Simulation summary

* CoMn in Pm-3m: GGA-PBE energy of formation -0.02 eV per atom
* Pb2SnS2Se in P3m1: LAK (remark: doubtful: it includes the strain energy of another functional's geometry) energy of formation -0.62 eV per atom
* SrMn4Ga12 in Im-3m: GGA-PBE energy of formation 0.02 eV per atom
* TiNbRu2 in P4/mmm: r²SCAN energy of formation -0.56 eV per atom
* Al6N5As in Cm: MACE-MPA-0 (machine-learned potential) energy of formation -1.14 eV per atom
* GeBi4Te7 in P-3m1: MACE-MPA-0 (machine-learned potential) (remark: doubtful: it includes the strain energy of another functional's geometry) energy of formation -0.25 eV per atom [experiment: formation enthalpy -231.7 kJ/mol (powder, 298 K, EMF of concentration cells)]
* InGaAs2 in Pm: PET-OMAD-S (machine-learned potential) energy of formation -0.23 eV per atom
* Na2Ni2O3F2 in C2: PBE+U energy of formation -1.60 eV per atom
* In3Ga2AlSb6 in P3m1: GGA-PBE energy of formation -0.11 eV per atom
* Na3TaSb2O9 in P-3m1: GGA-PBE (remark: doubtful: it includes the strain energy of another functional's geometry) energy of formation -1.85 eV per atom
* TaMo in I4_1/amd: r²SCAN energy of formation -0.09 eV per atom
* Pb5ZrV4O15 in Pmm2: PBE+U energy of formation -2.27 eV per atom
* ordered InP0.2Sb0.8 in R3m: PW91 energy of formation -0.13 eV per atom
* GeSb2Te4 in R3m: rev-vdW-DF2 energy of formation -0.12 eV per atom [experiment: GeSb2Te4 (phase not stated): formation enthalpy -92 kJ/mol]
* Ti4Ge3C in P-43m: GGA-PBEsol energy of formation 0.25 eV per atom
* In6As2PSb3 in P31m: GGA-PBE energy of formation -0.14 eV per atom
* cubic TaC: GGA-PBE energy of formation -0.65 eV per atom [experiment: formation enthalpy -143.1 kJ/mol (cubic, 298 K)]
* AgTiS2 in R3m: GGA-PBE energy of formation -0.84 eV per atom
* Li2BaI4 in P-42m: PET-OMAD-S (machine-learned potential) energy of formation -1.48 eV per atom
* SnGe2Te3 in I4/mmm: GGA-PBEsol energy of formation -0.14 eV per atom
* Ge2InGaTe5 in P3m1: rev-vdW-DF2 energy of formation -0.15 eV per atom
* LiInNCl in R3m: PET-OMat-S+D3(BJ) (machine-learned potential) energy of formation -0.82 eV per atom
* NiCoB2 in Pmn2_1: GGA-PBE energy of formation -0.32 eV per atom
* ThPb in R-3m: BLYP energy of formation -0.17 eV per atom
* Li2BiAsF12 in P-1: SevenNet-l3i5 (machine-learned potential) energy of formation -2.31 eV per atom
* Ruddlesden–Popper Sr3Ru2O7 in I4/mmm: optB88-vdW (remark: doubtful: it includes the strain energy of another functional's geometry) energy of formation -2.30 eV per atom
* Zr2VNb2N5 in R3m: GGA-PBEsol energy of formation -1.48 eV per atom
* WSeO6 in P4/mmm: GGA-PBEsol energy of formation -1.10 eV per atom
* Li6CO in P-6m2: GGA-PBEsol energy of formation -0.38 eV per atom
* RbSbF6 in R-3: LDA energy of formation -2.57 eV per atom
* NiCu7 in Cmmm: GGA-PBE energy of formation 0.01 eV per atom
* Li2HOI in Pnma: GGA-PBE energy of formation -1.51 eV per atom